DFT results

monoclinic La2YFe3Si6 (C2/m, No. 12) by r2SCAN meta-GGA => average volume per atom 17.5 Å³/atom
monoclinic HgInSbS (Cm, No. 8) by PET-OMAD-S+D3(BJ) (machine-learned potential) => average volume per atom 29.1 Å³/atom
NaLiO2 (P-6m2) by OFR2 => average volume per atom 10.8 Å³/atom
KZnSb (P63/mmc) by SevenNet-0+D3(BJ) (machine-learned potential) => average volume per atom 30.1 Å³/atom; vs measured: volume = 31.24 Å³/atom (diffraction)
tetragonal AgSc4Zr (P4/mmm, No. 123) by optB88-vdW => average volume per atom 22.4 Å³/atom
Al3GaSb2Bi2 (Fmm2) by GGA-PBEsol => average volume per atom 30.4 Å³/atom
cubic NbWCr2 (Fm-3m, No. 225) by DFT-LDA => average volume per atom 13.5 Å³/atom
triclinic Cs2Bi2O5 (P1, No. 1) by r2SCAN meta-GGA => average volume per atom 22.8 Å³/atom
monoclinic Mg2Hf2As3P (Pm, No. 6) by r2SCAN meta-GGA => average volume per atom 20.1 Å³/atom
tetragonal MgPt2Ga (I4/mmm, No. 139) by SCAN+rVV10 => average volume per atom 14.4 Å³/atom
tetragonal Sn4CdTe5 (I4/m, No. 87) by PET-OMat-S (machine-learned potential) => average volume per atom 32.1 Å³/atom
Cd6Hg2Se5Te3 (P3m1) by PET-OMat-S+D3(BJ) (machine-learned potential) => average volume per atom 31.1 Å³/atom
orthorhombic Ca4Au4Sb3As (Imm2, No. 44) by PET-OMat-S (machine-learned potential) => average volume per atom 25.2 Å³/atom
ZnSnF6 (R-3) by HSE06 hybrid DFT => average volume per atom 14.6 Å³/atom; vs measured: volume = 13.55 Å³/atom (diffraction)
hexagonal Mg3N2 (P63/mmc, No. 194), +3% isotropic strain within the (0001) plane by PET-MAD-S 1.6 (machine-learned potential) => average volume per atom 13.1 Å³/atom
monoclinic In3Cr2NiO6 (C2/m, No. 12) by r2SCAN meta-GGA (remark: not the ground state) => average volume per atom 12.5 Å³/atom
rhombohedral Cs2Rb2BeAsP (R3m, No. 160) by GGA-PBEsol => average volume per atom 38.3 Å³/atom
MnFe2Sn (Fm-3m) by HSE06 hybrid DFT (remark: not the ground state; doubtful) => average volume per atom 15.5 Å³/atom
Pt5Ni (P4/mmm) by HISS (remark: doubtful) => average volume per atom 14.6 Å³/atom
trigonal PtSi4C4Sn (P3m1, No. 156), +1.5% isotropic strain within the (11-20) plane by r2SCAN meta-GGA => average volume per atom 13.0 Å³/atom
MnP-type WP (Pnma), +3% biaxial strain in the (001) plane by PET-OMAD-S (machine-learned potential) => average volume per atom 14.8 Å³/atom; vs measured: unstrained WP (Pnma): volume = 14.39 Å³/atom (diffraction)
monoclinic SrCa5O6 (C2/m, No. 12), -0.5% isotropic strain within the (001) plane by GGA-PBEsol => average volume per atom 14.0 Å³/atom
tetragonal PbNb2GaSb2 (P-4m2, No. 115) by rev-vdW-DF2 => average volume per atom 21.8 Å³/atom
hexagonal Li3Lu3Zn2Ag (P-62m, No. 189) by SevenNet-l3i5 (machine-learned potential) => average volume per atom 20.3 Å³/atom